First-principles data

Q: What does r²SCAN give for Hf9Mo4Si (10-10) [#194] (top layer half a layer of Hf, then 2 Hf and, on the other side, top layer half a layer of Hf, then 2 Hf and Si)?
A: The average surface energy of the two slab faces is 2.20 J/m2 and the mean tensile surface stress τ (in-plane average) is 1.3 N/m.

Task: estimate the DD-RSH-CAM result for the point defect H_i in CaSc2O4 [#63].
Answer: transition level ε(−/+) measured from the VBM 5.23 eV and transition level ε(−/+) measured down from the CBM 0.68 eV

Q: What does HSE give for the point defect V_B in KB21H18 [#5] (Wyck. 4c, x/a = 0.24, y/b = 0.19, z/c = 0.37)?
A: The transition level ε(0/+) measured from the VBM is 1.06 eV, the transition level ε(0/+) measured down from the CBM is 4.36 eV, the transition level ε(−/0) measured from the VBM is 2.70 eV and the transition level ε(−/0) measured down from the CBM is 2.72 eV.

Q: What does r²SCAN give for Sr2Pb2EuCu3O8 (101) [#123] (top layer 0.5 O (out of CuO2), then half a layer of Cu, CuO1.5 (out of CuO2) and O)?
A: The site-projected magnetic moment of the outermost Cu atoms is 0.00 Bohr magnetons and the site-projected magnetic moment of the outermost Eu atoms is 6.11 Bohr magnetons.

Q: What does RPA+ on r2SCAN's orbitals give for Si_i diffusion in GaSb (zinc-blende, doubly positive)?
A: The migration barrier in all three dimensions is 1.37 eV.

Q: What does r²SCAN give for Fe5Si (0001) [#164] (top layer half a layer of Fe, then Si and, on the other side, top layer half a layer of Fe, then Fe and Fe)?
A: The average surface energy of the two slab faces is 2.46 J/m2 and the mean tensile surface stress τ (in-plane average) is 2.1 N/m.

Q: What does r2SCAN+rVV10 with HSE06 band edges give for the point defect V_Te in smirnite (Bi2O2(TeO3)) (remark: further charges may be stable)?
A: The transition level ε(+/2+) measured from the VBM is 1.23 eV, the transition level ε(+/2+) measured down from the CBM is 1.91 eV, the transition level ε(−/+) measured from the VBM is 1.38 eV, the transition level ε(−/+) measured down from the CBM is 1.76 eV, the transition level ε(4−/−) measured from the VBM is 1.59 eV and the transition level ε(4−/−) measured down from the CBM is 1.55 eV.

Q: What does r2SCAN+rVV10 give for the (2-1-13) surface of Zr2Te3 [R-3] (ending in Te (out of Zr3Te2) over Zr and, on the other side, ending in 2 Te over Zr3Te (out of Zr3Te2) and 2 Te)?
A: The average surface energy of the two slab faces is 0.76 J/m2 and the mean tensile surface stress τ (in-plane average) is -0.1 N/m.

Task: estimate the r²SCAN result for the point defect V_Ba× in ordered Ba0.5Sr0.5Zn2 [#71] (Ba-rich regime).
Answer: defect formation enthalpy ΔHf 2.5 eV

Task: estimate the r2SCAN with HSE06 band edges result for Al on Mg's site in MgTa2O6 [P42/mnm] (remark: further charges may be stable).
Answer: no-phonon line energy for hole trapping by the defect in charge state 0 3.82 eV, relaxation energy for hole capture in charge state 0 1.10 eV, mean energy of the phonons coupled to hole capture by a centre of charge 0 71 meV, lower limit of the Huang-Rhys parameter for hole capture at q = 0 15.5, classical barrier for nonradiative hole capture in charge state 0 1.68 eV and luminescence peak if a centre of charge 0 captures a hole radiatively 2.72 eV

Q: What does r2SCAN with HSE06 band edges give for the point defect O_i in SrLa2O4 [#227]?
A: The no-phonon line energy for hole trapping by the defect in charge state -1 is 2.65 eV, the relaxation energy for hole capture in charge state -1 is 2.12 eV, the mean energy of the phonons coupled to hole capture by a centre of charge -1 is 26 meV, the lower limit of the Huang-Rhys parameter for hole capture at q = -1 is 81.9 and the classical barrier for nonradiative hole capture in charge state -1 is 0.03 eV.

Q: What does HSE give for V2WO8 (010) [#8] (top layer V2WO8, then V2WO8, from the bulk band edges)?
A: The ionisation energy is 8.7 eV.

Task: estimate the r²SCAN result for a statistically disordered mixed crystal of SrWxMo1−xO4 (x = 0.35) [#88].
Answer: mean atomic volume 15 A^3/atom

Q: What does r2SCAN+rVV10 with HSE06 band edges give for the point defect F_Se in SiSeS [#12]?
A: The ZPL energy for electron capture by the +1 charge state is 1.60 eV, the lattice relaxation energy for electron capture by the +1 charge state is 0.83 eV, the average vibrational quantum for electron capture by a centre of charge +1 is 22 meV, the lower bound on the Huang–Rhys factor S for electron capture in charge state +1 is 37.6, the classical electron capture barrier ΔEb (initial charge +1) is 0.18 eV and the luminescence band maximum for radiative capture of an electron by the defect with charge +1 is 0.77 eV.

Task: estimate the r²SCAN result for the point defect V_O× in Y2O3 (bixbyite, net charge 0) (remark: this method missed its lab check).
Answer: formation energy relative to ½ O2(g) 7.02 eV

Q: What does DD-RSH-CAM give for the point defect V_S in ordered Ge0.5Si0.5S2 [#82]?
A: The transition level ε(0/2+) measured from the VBM is 1.48 eV, the transition level ε(0/2+) measured down from the CBM is 2.86 eV, the transition level ε(−/0) measured from the VBM is 3.29 eV, the transition level ε(−/0) measured down from the CBM is 1.05 eV, the transition level ε(2−/−) measured from the VBM is 3.60 eV and the transition level ε(2−/−) measured down from the CBM is 0.74 eV.

Task: estimate the r²SCAN result for a dilute Si solute in Y3Ag2Al7 [R-3m] (remark: it replaces Al).
Answer: ΔH_sol at saturation 0.35 eV and solute relaxation volume -4.9 Å³ per solute atom

Task: estimate the r2SCAN with HSE06 band edges result for O on Te's site in skutterudite Co2Ge3Te3 [R-3] (site 18f at 0.05 0.6 0.6, in the growth that favours it most) (remark: further charges may be stable).
Answer: E_form (EF at midgap) 2.49 eV

Task: estimate the r2SCAN with HSE06 band edges result for the point defect V_H in LiCa2C3H [#127].
Answer: photoluminescence linewidth at 300 K for recombination of a valence-band hole with the defect in charge state -1 0.42 eV

Q: What does r2SCAN with HSE06 band edges give for the point defect Mg_Al in BaAl4O7 [#62] (8d site (0.16, 0.0, 0.8), growth conditions most favorable to the defect) (remark: further charges may be stable)?
A: The formation energy at the VBM for charge state +1 is 2.07 eV, the formation energy at the VBM for charge state 0 is 1.87 eV and the formation energy at the VBM for charge state -1 is 3.73 eV.

Task: estimate the r²SCAN result for La5Sn3 (211) [#140] (top layer La, then La and La).
Answer: mean tensile surface stress (τ11 + τ22)/2 1.2 N/m

Q: What does r2SCAN+rVV10 with HSE06 band edges give for the point defect Se_As in RbGe3As3 [#62] (4c position, (x, y, z) = (0.12, 0.25, 0.42), growth chemical potentials minimizing the defect's E_form)?
A: The E_form (EF at midgap) is 1.12 eV.

Task: estimate the r2SCAN with HSE06 band edges result for the point defect W_Te in BaWTeO5F2 [#14].
Answer: number of unpaired electrons in the +2 charge state 0.00, number of unpaired electrons in the +1 charge state 1, number of unpaired electrons in the 0 charge state 0.00, number of unpaired electrons in the -1 charge state 1 and number of unpaired electrons in the -2 charge state 0.00

Q: What does r2SCAN+rVV10 give for Rb2PuCl5 (110) [#62] (top layer Cl, then Cl)?
A: The E − E_VBM of occupied surface states is 0.39 eV and the mean tensile surface stress (τ11 + τ22)/2 is 0.4 N/m.

Task: estimate the HSE result for the point defect Ti_i in rutile TiO2 (remark: further charges may be stable).
Answer: photoluminescence linewidth at 300 K for recombination of a valence-band hole with the defect in charge state +3 0.60 eV

Q: What does r2SCAN+rVV10 with HSE06 band edges give for the point defect Te_I in rhombohedral BiI3 (at the chemical potentials of the host's decomposition phases)?
A: The formation energy at the VBM for charge state +3 is -0.74 eV, the formation energy at the VBM for charge state +2 is 0.28 eV, the formation energy at the VBM for charge state +1 is 0.48 eV, the formation energy at the VBM for charge state 0 is 1.22 eV and the formation energy at the VBM for charge state -1 is 2.31 eV.

Q: What does r2SCAN with HSE06 band edges give for a dysprosium substitutional on copper in CuGePS [R3m, no. 160] (in the growth environment that most promotes this defect) (remark: further charges may be stable)?
A: The E_form (EF at midgap) is 3.18 eV.

Task: estimate the r²SCAN result for the (10-10) surface of La3WO6(BO3) [P63] (ending in 2 O over O).
Answer: γ_surf 1.0 J/m2

Q: What does HSE give for O3-type NaCrO2 (10-11) (top layer half a layer of Na, then O, from the bulk band edges)?
A: The electron affinity (EA) is -0.2 eV.

In experiments on SrMnO3 (4H hexagonal perovskite, P63/mmc), the band gap is 2.5 eV (film, UV-Vis transmission).
Q: What does r2SCAN+U give for low-temperature 4H-SrMnO3?
A: The calculated band gap Eg is 2.4 eV.

Task: estimate the r²SCAN result for ZrAuZnSn (010) [#47] (top layer half a layer of AuSn, then ZrZn).
Answer: shift of the outer Au atoms toward the vacuum, relative to the slab midplane -0.41 Å and shift of the outer Sn atoms toward the vacuum, relative to the slab midplane 0.01 Å

Q: What does r2SCAN+U give for BaDy2NiO5 (010) [#71] (top layer 2 O, then BaDy2NiO)?
A: The γ_surf is 1.1 J/m2.